First-principles data

We ran GGA-PBEsol on MnCo3 (space group P4/mmm) ((001) biaxial strain, ε∥ = +2%, ε⊥ = 0) and found that its total magnetic moment per atom is 2.12 μB/atom. When unstrained Co0.75Mn0.25 (alloy, Fm-3m) is measured, the saturation moment per atom is 0.5 μB (magnetisation).